Calculated properties

MACE-MPA-0 (machine-learned potential) run on monoclinic NiPt (space group P2), uniaxially strained by -0.8% along [001] finished: V/N = 14 Å³ per atom
MACE-MPA-0+D3(BJ) (machine-learned potential) run on monoclinic ordered ScSbSe1.5Te1.5 (space group Cm), pressure: 4.5 GPa finished: V/N = 25 Å³ per atom
r2SCAN run on monoclinic NaFeSn2O6 (space group C2/c), -0.8% biaxial strain parallel to (001) (remark: not the ground state) finished: CBM effective mass = 2.20 m_e
HSE06@PBE run on HfSn3S8, two-dimensional crystal, -1% in-plane biaxial strain finished: calculated band gap = 1.8 eV
PBE run on orthorhombic ordered TiPtGe0.5Si0.5 (space group Pmn2_1) finished: theoretical density = 10.51 g/cc, average nearest-neighbour interatomic distance = 2.510 Å, unit cell dimension a = 3.861 Å, b lattice parameter = 6.415 Å, c lattice constant = 7.481 Å, ⟨d⟩ from the Pt site to its 12 NNs = 2.796 Å
PBE run on Ge finished: H_V (empirical estimate) = 6.676 GPa, isotropic aggregate V_P = 4.864 km/s, polycrystalline transverse sound velocity = 2.964 km/s, Debye characteristic temperature from elastic data = 338.1 K; vs lab value: Vickers hardness = 7.5 GPa (single crystal, 300 K), longitudinal speed of sound = 5.5 km/s (single crystal), transverse speed of sound = 3.207 km/s (cubic, 0 K), Debye temperature = 362 K
PBE run on hexagonal LaAuIn (space group P-62m), keeping the GdAuIn lattice finished: average nearest-neighbour interatomic distance = 2.955 Å, ⟨d⟩ from the La site to its 11 NNs = 3.287 Å
revPBE run on hexagonal ordered Ta0.5Nb0.5P (space group P-6m2), +2.25% biaxial strain parallel to (0001) finished: average v_F = 3.518 10⁵ m/s
PET-OMat-S (machine-learned potential) run on monoclinic WMo2Pt6 (space group C2/m) finished: G_H = 121.7 GPa, E_VRH = 317.0 GPa
PBEsol run on Zr3HfO8 (space group Amm2), +1.5% biaxial strain in the (001) plane finished: calculated minimum direct energy gap = 3.853 eV
PBE run on monoclinic CsBiO2 (space group C2/c) finished: V/N = 26 Å³ per atom
LDA run on monoclinic PbCdSn2S4 (space group C2/m), -0.75% biaxial strain parallel to (100) finished: strain energy per atom = 0.705 meV atom⁻¹, direction-averaged in-plane stress σ_ip (positive for tension) = -0.661 GPa
r2SCAN run on rhombohedral LaBiAl2O6 (space group R3) (remark: doubtful: it includes the strain energy of another functional's geometry) finished: formation energy per atom = -3.0 eV atom⁻¹
PBE run on CsCl-type LiAg (space group Pm-3m) finished: compression modulus = 43 GPa
PBEsol run on rhombohedral Sb10Te3 (space group R-3m), +1.5% biaxial strain parallel to (0001) finished: unit cell dimension a = 4.381 Å, c lattice constant = 72.45 Å, theoretical density = 6.622 g/cc, average nearest-neighbour interatomic distance = 2.987 Å, shortest Te–X distance (X in the first shell) = 3.027 Å, longest center-to-vertex distance in the Te coordination polyhedron = 3.394 Å; vs lab value: unstrained Sb10Te3 (R-3m): a = 4.289, c = 75.51 Å (293 K, diffraction)
PBE run on orthorhombic Cr2SiO4 (space group Fddd), uniaxially strained by +1.5% along [001] finished: V/N = 11 Å³ per atom; vs lab value: unstrained Cr2SiO4 (Fddd): volume = 10.89 Å³/atom (diffraction)